KPrTe4 (P4/nbm): calculated and measured properties

### Lattice constant a
| source | value | notes |
|---|---|---|
| measured | 6.919 Å | diffraction |
| DFT-PBEsol | 6.792 Å | calculated |

### Lattice constant c
| source | value | notes |
|---|---|---|
| measured | 8.746 Å | - |
| DFT-PBEsol | 8.83 Å | calculated |

### Volume
| source | value | notes |
|---|---|---|
| measured | 34.89 Å³/atom | diffraction |
| DFT (r2SCAN) | 36.05 Å³/atom | calculated |
| DFT-PBE | 36.56 Å³/atom | calculated |
| DFT-PBEsol | 33.95 Å³/atom | calculated |
| SevenNet-l3i5 (machine-learned potential) | 36.67 Å³/atom | calculated |
| r²SCAN+rVV10 | 35 Å³/atom | calculated |